DFT results

Crystal; Space group; Case; Functional; Remark; Result; measured
Na2CuSb; Cmcm; (310) surface plane; r2SCAN+rVV10; perhaps lowered by a distortion; surface energy 0.6 J/m2; -
yttrium metaborate; P-1; -; r2SCAN+rVV10; -; "shear modulus 61 GPa; Young's modulus 157 GPa"; -
Y2Cu2O5; Pm; -; r2SCAN+U; -; net moment 0.0 μB/atom; -
SrCa2O3; I4/mmm; -; HSE06; -; calculated band gap 5.0 eV; -
BaThO3; R-3; -; r2SCAN+rVV10; -; "density 7.22 g/cm³; energy above competing phases 83 meV/atom; cohesive energy 7.03 eV/atom"; BaThO3 (cubic perovskite, Pm-3m): density 7.63 g/cm³ (theoretical density)
Pd4Te; P-421c; (102) surface plane; r2SCAN; on (102), next to Pd; "barrier to splitting gaseous CH4 in r2SCAN 0.65 eV; barrier to splitting adsorbed CH4 in r2SCAN 0.89 eV; transition-state energy for splitting CH4 in r2SCAN 0.65 eV"; -
half-Heusler LiMgSb; F-43m; -; r2SCAN; -; "density 3.48 g/cm³; energy above competing phases -85 meV/atom; cohesive energy 2.65 eV/atom"; -
TiTaFeCoAs2; P21/m; -; r2SCAN; -; net moment 0.0 μB/atom; -
silicon(IV) oxide; Ibam; neutral missing O atom (v_{O}); r2SCAN; -; change of the net moment by a vacancy 0.00 μB; -
bismuth monotelluride; R-3m; -; r2SCAN; -; volume 36 Å³/atom; BiTe (P-3m1): volume 33.89 Å³/atom (diffraction)
Ag3Nb4O12; R-3; -; r2SCAN; -; "largest atomic moment 0.30 μB; magnetisation 0.05 T; size of the spin polarisation at Fermi level 88 %; lead of parallel spins over the best other order 13 meV per magnetic atom"; -
Sr8Zn15PdO24; Pmm2; spin polarisation off; HSE06; -; density 6.04 g/cm³; -
MnTiO4; Cmmm; -; r2SCAN; -; volume 10 Å³/atom; -
NaInGeSe4; P1; -; r2SCAN+rVV10; -; net moment 0.0 μB/atom; -
CsRb2Mg2Cl7; I4/mmm; -; r2SCAN+rVV10; -; volume 27 Å³/atom; -
Mo2ZnSi2; P4/mbm; (210) surface plane; r2SCAN; -; work function 4.5 eV; -
B3S3Cl3; P63/m; -; optB86b-vdW; -; net moment 0.0 μB/atom; -
BaLaCuTiO6; P4/mmm; -; r2SCAN; -; "largest atomic moment 0.58 μB; magnetisation 0.00 T; size of the spin polarisation at Fermi level 0.00 %; lead of parallel spins over the best other order -26 meV per magnetic atom"; -
Nb3Rh2B4; Immm; -; r2SCAN; -; energy of formation -0.7 eV/atom; -
Sc2Ge3Br; Cmcm; -; r2SCAN+rVV10; -; volume 20 Å³/atom; -
Sr8MgGe4Ta3O24; Pm-3m; -; r2SCAN; -; "density 6.75 g/cm³; energy above competing phases 69 meV/atom; cohesive energy 5.95 eV/atom; states at Fermi level 0.14 per eV per atom"; -
Ag2CuSbS4; I-42m; neutral missing Cu atom (v_{Cu}), copper chemical potential at its upper limit; r2SCAN; -; defect formation energy 1.1 eV; -
Ca10As2S7; P21/c; -; r2SCAN; -; energy of formation -2.2 eV/atom; -
Mg34HgZnSe36; P-3m1; -; HSE06; -; calculated band gap 2.3 eV; -